Co3 Pt1 Si4 (space group R3) by PET-OMat-S (machine-learned potential) => elastic stiffness constant C<sub>44</sub> 70.67 GPa
Au4 Mg1 Sn1 (space group F-43m) by SevenNet-0 (machine-learned potential) (remark: without LO-TO splitting) => maximum zone-center phonon frequency (no LO-TO splitting) 202 cm-1
Cl6 Pb1 Sn1 (space group Pmma) by rVV10 => crystal density 3.850 g/cc, mean NN distance 2.732 angstrom, lattice parameter a 6.861 angstrom, length of lattice vector b 10.84 angstrom, lattice parameter c 6.247 angstrom, ⟨d<sub>NN</sub>⟩ (Sn site, 6-fold coordination) 2.667 angstrom
Ba1 O6 Pb1 Sn2 (space group P4/mmm), +0.8% uniaxial strain parallel to [110] by HSE06@PBE => computed smallest valence-to-conduction band gap at the same k-point 3.485 eV
Ca4 Nb2 O9 (space group P-3m1) by MACE-MPA-0 (machine-learned potential) => cell volume per atom 14.8 Å^3/atom
Cr4 Mg1 O8 (space group R-3m) by PBEsol (remark: doubtful) => mean density of states in a window of roughly ±0.4 eV centred on E<sub>F</sub> 0.505 states/eV per atom, spin polarization ratio near the Fermi energy 97.64 %
Ca1 K1 O6 Ta1 Zr1 (space group F-43m) by r2SCAN => lattice parameter a 8.119 angstrom, crystal density 5.552 g/cc, mean NN distance 2.169 angstrom, shortest center-to-vertex distance in the Ca coordination polyhedron 2.871 angstrom, largest Ca–ligand distance in the first coordination shell 2.871 angstrom
Ge1 Se1, freestanding sheet by PBE => computed bandgap 1.13 eV
rock-salt SnSe (space group Fm-3m) by LDA (remark: doubtful) => total energy with respect to the Pnma structure -8.73 meV atom⁻¹
Al3 Ga5 S8 (space group P3m1), using the Ga<sub>5</sub>Al<sub>3</sub>Se<sub>8</sub> cell parameters by PBE+D3(BJ) => mean NN distance 2.390 angstrom, ⟨d<sub>NN</sub>⟩ (S site, 3-fold coordination) 2.390 angstrom
fluorite-type CoSi2 (space group Fm-3m) by rSCAN => cell volume per atom 12.5 Å^3/atom [experimental value: volume = 12.87 Å³/atom (diffraction)]
Cs1 H4 Li1 O5 S1 (space group Cm), biaxially strained by +1.5% in the (001) plane by HSE06@PBE => computed smallest valence-to-conduction band gap at the same k-point 6.085 eV